* K2Mg2SbBi [Pmma]: HSE relative energy vs. P4mm ordering -0.244 meV atom⁻¹
* Sr2CoWO6 [Fm-3m], +0.8% (001) biaxial strain: GGA-PBEsol ρ_calc 6.965 g/cm3, mean nearest-neighbour distance 2.102 Å, minimum distance from Sr to its nearest neighbors 2.781 Å, largest Sr–ligand distance in the first coordination shell 2.802 Å, ε_zz (z normal to the (001) plane) -0.725 %
* SbPOCl8 [Pnma], at 0.5 GPa: HSE06+D3(BJ) V/N 24.9 A^3/atom [measured: SbPOCl8 (Pnma) at ambient pressure: volume 26.86 Å³/atom (diffraction)]
* C7H7NO3S [P-1]: PET-MAD-S 1.6+D3(BJ) (machine-learned potential) lowest ω_opt(Γ) (< 0 if imaginary) 42.51 cm^-1